Computed values

B1 CsI, +1% biaxial strain in the (111) plane by GW (G0W0@PBE) -> calculated band gap E_g 5.95 eV [experiment: unstrained CsI (Pm-3m): band gap 6.2 eV]
monoclinic GeIn2O7Si (Cm) by PBEsol -> average electron effective mass 0.30 m_0
monoclinic NTiW (Cm) by vdW-DF-C09 -> cell volume per atom 12.0 Å^3/atom
ZrSe2, sheet, on the lattice of TiSe2 by r²SCAN (remark: doubtful) -> vacuum work function 5.32 eV
cubic Ag2BiHg (F-43m) by PET-MAD-S 1.6 (machine-learned potential) -> softest optical mode frequency at q = 0 (negative if unstable) 39.79 cm^-1
hexagonal AlLuO6Sc2 (P-6m2) by revTPSS (remark: doubtful: it includes the strain energy of another functional's geometry) -> ΔH_f -3.30 eV/atom
monoclinic Al2Ga2O8Sn (C2/m) by PBEsol -> bulk modulus B_0 163 GPa
hexagonal C2SiTa (P63mc) by vdW-DF-cx -> density of states within about 0.2 eV of the Fermi energy 0.347 states/eV per atom
rhombohedral ordered Mg0.5Zn0.5O (R-3m) by PBEsol+U -> total (electronic + ionic) dielectric constant 16.2
hexagonal Co2Ge (P63/mmc) by r²SCAN -> cell volume per atom 11.2 Å^3/atom
hexagonal AlO3Y by TPSS -> E − E(I4/mcm) 82.58 meV/atom
rhombohedral HfO3Sr (R3m) by PET-OMAD-S (machine-learned potential) -> E − E(P4mm) 0.01 meV/atom
monoclinic ordered Ta0.75Nb0.25N (C2), +2.25% shear strain between [010] and [100] by PBE0@PBE -> calculated band gap E_g 1.55 eV
hexagonal ordered Cd0.5Zn0.5S (P63mc), +2% biaxial strain in the (10-10) plane, other dimensions held by PBE0@PBE -> calculated band gap E_g 2.98 eV
monoclinic GeNb2Si3Ta2 (Pm), +1.5% biaxial strain in the (001) plane by WC -> density of states within about 0.2 eV of the Fermi energy 0.455 states/eV per atom
SnSiGe2 (P-4m2) by HSE06 -> calculated band gap E_g 0.56 eV
tetragonal MoO2Se (P4/mmm), at 10 GPa by PBE -> relative volume change -6.334 %
CuPt-ordered GaP0.5As0.5 (R3m), +1.5% biaxial strain in the (11-20) plane by GW (G0W0@PBE) -> calculated E_g (direct) 1.586 eV [experiment: GaP0.5As0.5 (alloy, F-43m): smallest direct gap 2.04 eV (polycrystal, 1e+17 carriers per cm³, 300 K, electroreflectance)]
Mo4SSe7 (P3m1), -1% biaxial strain in the (0001) plane by GFN1-xTB (tight binding) -> average electron effective mass 0.82 m_0
monoclinic CuMo9Ti2 (C2/m) by EAM (force field) (remark: without LO-TO splitting) -> highest Γ-point phonon frequency 309 cm^-1
rhombohedral Mo6PbS8 (R-3) by PBEsol -> lattice parameter along the a axis 9.088 Å, unit-cell parameter c 11.45 Å, mass density 6.323 g/cc, ⟨d_NN⟩ 2.421 Å [experiment: a = 9.2, c = 11.43 Å (rhombohedral, hexagonal axes), density 6.18 g/cm³ (Chevrel)]
rhombohedral In4NPSb2 (R3m) by PET-OMat-S (machine-learned potential) -> shear modulus (VRH average) 8.12 GPa, aggregate Young's modulus Y (VRH) 22.96 GPa, C11 51.27 GPa, C12 43.41 GPa, C13 31.52 GPa, C33 93.00 GPa
WPtS2Te2 (P-6m2) by LDA (remark: doubtful: it includes the strain energy of another functional's geometry) -> ΔH_f -0.01 eV/atom
monoclinic HfPtSe2Te2 (P2/m), at 4 GPa by r2SCAN+D3(BJ) -> density of states within about 0.2 eV of the Fermi energy 0.231 states/eV per atom
2H-GaP, -1.5% biaxial strain in the (0001) plane by PET-MAD-S 1.6 (machine-learned potential) -> cell volume per atom 19.7 Å^3/atom [experiment: unstrained GaP (F-43m): volume 20.24 Å³/atom (diffraction)]
tetragonal FeGe2LaPt (I-4m2) by MACE-MPA-0 (machine-learned potential) -> C44 51.66 GPa
tetragonal InLiMg6O8 (P4/mmm) by r2SCAN+rVV10 -> average electron effective mass 0.41 m_0
ScYAlN3 (I4mm) by GW (G0W0@PBEsol) -> calculated band gap E_g 1.17 eV
monoclinic ordered Si0.5Sn0.5 (C2/c), -1% biaxial strain in the (001) plane by PBE -> softest optical mode frequency at q = 0 (negative if unstable) 56.03 cm^-1
tetragonal BiNaSSe (I41md), -0.5% biaxial strain in the (110) plane by PBE -> lattice parameter along the a axis 5.817 Å, unit-cell parameter c 12.00 Å, mass density 5.612 g/cc, ⟨d_NN⟩ 2.856 Å, shortest S nearest-neighbour distance 2.802 Å, distance from sulfur to the furthest atom in its first coordination sphere 3.018 Å
high quartz (O2Si), -1% biaxial strain in the (0001) plane by GLLB-SC -> calculated band gap E_g 9.71 eV [experiment: O2Si (P3221): optical gap 8.5 eV (the onset of absorption, not the exciton's peak, at 80 K, by optical absorption, on a single crystal)]
hexagonal BSb (P-6m2) by LDA -> softest optical mode frequency at q = 0 (negative if unstable) -177.4 cm^-1